{"compound": "Heusler TiCo2Sn", "space_group": "Fm-3m", "expt.": "ordered moment = 1.03 μB (for Co, Moment per Co)", "method": "SCAN", "density of electronic states g(E) within roughly 0.4 eV on either side of the Fermi level [states/eV per atom]": 0.213, "spin polarisation near the Fermi level [%]": 84.54, "maximum site-projected spin moment [Bohr magnetons]": 1.216}
{"compound": "thorium scandium arsenide (ThSc₃As₄)", "space_group": "Pm3̄m, cubic", "system": "neutral Sc antisite on the Th site (ScTh), 32 atoms/cell", "method": "r²SCAN+rVV10", "density of electronic states g(E) within roughly 0.4 eV on either side of the Fermi level [states/eV per atom]": 0.244}
{"compound": "tantalum lead sulfide (TaPbS₂)", "space_group": "P6₃/mmc, hexagonal", "system": "Nb-on-Ta substitution (NbTa), 12.5% Nb doping", "method": "GGA-PBE", "remark": "doubtful: differences from other cells or methods may come from unequal k-meshes, smearings or other settings", "density of electronic states g(E) within roughly 0.4 eV on either side of the Fermi level [states/eV per atom]": 0.344}
{"compound": "Si₂CGe", "space_group": "R3m, rhombohedral", "system": "Ga-on-Si substitution (GaSi) (next to 4 C), substituted fraction x = 1/16", "method": "GFN1-xTB (tight binding)", "density of electronic states g(E) within roughly 0.4 eV on either side of the Fermi level [states/eV per atom]": 0.121}
{"compound": "AlNi", "space_group": "P4/mmm", "method": "GGA-PBEsol", "remark": "doubtful", "density of electronic states g(E) within roughly 0.4 eV on either side of the Fermi level [states/eV per atom]": 0.422}
{"compound": "tantalum sulfide (TaS₂)", "space_group": "R3̄m, rhombohedral", "system": "P-on-S substitution (PS) (site 1 of 2), substituted fraction x = 1/16", "method": "LDA", "density of electronic states g(E) within roughly 0.4 eV on either side of the Fermi level [states/eV per atom]": 0.441}
{"compound": "intermetallic NiCuAg", "space_group": "Cmcm, orthorhombic", "method": "GGA-PBEsol", "remark": "doubtful", "density of electronic states g(E) within roughly 0.4 eV on either side of the Fermi level [states/eV per atom]": 0.761}
{"compound": "NiSb2", "space_group": "Pnnm", "method": "MS2", "density of electronic states g(E) within roughly 0.4 eV on either side of the Fermi level [states/eV per atom]": 0.429}
{"compound": "Nb₃AsP₂", "space_group": "Cm, monoclinic", "system": "C-on-As substitution (CAs) (site 1 of 2), 16.7% C doping", "method": "GGA-PBEsol", "density of electronic states g(E) within roughly 0.4 eV on either side of the Fermi level [states/eV per atom]": 0.296}
{"compound": "intermetallic MnFe₂Ni₉", "space_group": "P4/mmm, tetragonal", "method": "GGA-PBEsol", "density of electronic states g(E) within roughly 0.4 eV on either side of the Fermi level [states/eV per atom]": 0.845, "spin polarisation near the Fermi level [%]": -34.01, "maximum site-projected spin moment [Bohr magnetons]": 3.219}
{"compound": "molybdenum rhenium telluride (Mo₃ReTe₈)", "space_group": "Pmm2, orthorhombic", "system": "Sb-on-Te substitution (SbTe) (site 4 of 4), 6.25% Sb doping", "method": "r²SCAN+rVV10", "density of electronic states g(E) within roughly 0.4 eV on either side of the Fermi level [states/eV per atom]": 0.392}
{"compound": "tungsten boride (W₂B)", "space_group": "I4/mcm, tetragonal", "system": "neutral W vacancy (VW), 24 atoms/cell", "method": "r²SCAN", "density of electronic states g(E) within roughly 0.4 eV on either side of the Fermi level [states/eV per atom]": 0.459}